Computed values

| Compound | Space group | Case | Functional | Remark | Average volume per atom [Å³/atom] | experimental value |
|---|---|---|---|---|---|---|
| Ga$_{2}$Al$_{2}$GeO$_{8}$ | C2/m, monoclinic | uniaxial strain ε = -1% along [001] | PBEsol | - | 10.3 | - |
| LiCd$_{2}$Al$_{2}$ | P4/nmm, tetragonal | - | PBEsol | - | 20.9 | - |
| SnGe$_{3}$Se$_{3}$Te | Pm, monoclinic | -1.5% (001) biaxial strain | rev-vdW-DF2 | - | 25.3 | - |
| Na$_{4}$IrO$_{4}$ | I4/m, tetragonal | uniaxial strain ε = -1.2% along [110] | PBE | - | 13.8 | - |
| Lu4AlNbO10 | Cc | -1.2% biaxial strain in the (100) plane | PBE | - | 14.3 | - |
| Lu$_{2}$FeAlO$_{6}$ | I4/m, tetragonal | - | SevenNet-0 (machine-learned potential) | not the ground state | 10.6 | - |
| ScAlN$_{2}$ | P3m1, trigonal | - | PET-OMat-S (machine-learned potential) | - | 12.6 | - |
| Ga$_{2}$AlP$_{3}$ | I$\bar{4}$m2, tetragonal | - | MACE-MPA-0 (machine-learned potential) | - | 20.8 | - |
| Cd$_{3}$S$_{2}$Se | P3m1, trigonal | -3% (10$\bar{1}$0) biaxial strain | PBEsol | - | 25.0 | - |
| CaZn$_{3}$O$_{4}$ | Fmm2, orthorhombic | I$\bar{4}$2m ordering | r²SCAN | - | 13.1 | - |
| TlS$_{2}$VO$_{8}$ | P$\bar{1}$, triclinic | - | PBE+U | - | 15.5 | - |
| GdCo$_{3}$B$_{2}$ | P6/mmm, hexagonal | uniaxial strain ε = -1.5% along [0001] | PBEsol | - | 10.5 | unstrained GdCo3B2 (P6/mmm): volume 11.15 Å³/atom (diffraction) |
| Y$_{2}$ScInN$_{4}$ | I4/mmm, tetragonal | - | PBEsol | - | 13.3 | - |
| TiSi$_{2}$O$_{6}$ | C2, monoclinic | - | PBE | - | 15.3 | - |
| SiGe | P3m1, trigonal | - | MACE-MPA-0 (machine-learned potential) | - | 21.7 | - |
| Ni$_{2}$MnGa | I4/mmm, tetragonal | - | PBEsol | - | 11.6 | - |
| Cd3Zn3S5Se | P3m1 | - | Stillinger-Weber (force field) | - | 22.6 | - |
| rock-salt GaAs | Fm$\bar{3}$m, cubic | - | GFN1-xTB (tight binding) | - | 19.7 | GaAs (F-43m): volume 22.59 Å³/atom (diffraction) |
| Pb$_{3}$Ge$_{2}$Si | P3m1, trigonal | - | LDA | - | 28.8 | - |
| anatase-type SnO$_{2}$ | - | - | PBEsol | - | 13.8 | SnO2 (P42/mnm): volume 11.91 Å³/atom (diffraction) |
| ThRu$_{2}$Pb$_{2}$ | I4/mmm, tetragonal | - | PBEsol | - | 22.4 | - |
| Pd$_{4}$Au$_{3}$Ag$_{2}$Sn$_{3}$ | P$\bar{3}$m1, trigonal | +1.2% (11$\bar{2}$0) biaxial strain | r²SCAN | - | 17.8 | - |
| Ba$_{2}$PbSnO$_{6}$ | P4/mmm, tetragonal | -3% (001) biaxial strain | PBE | - | 15.0 | - |
| In$_{2}$Ga$_{2}$N$_{3}$Sb | Amm2, orthorhombic | - | PBE | - | 18.9 | - |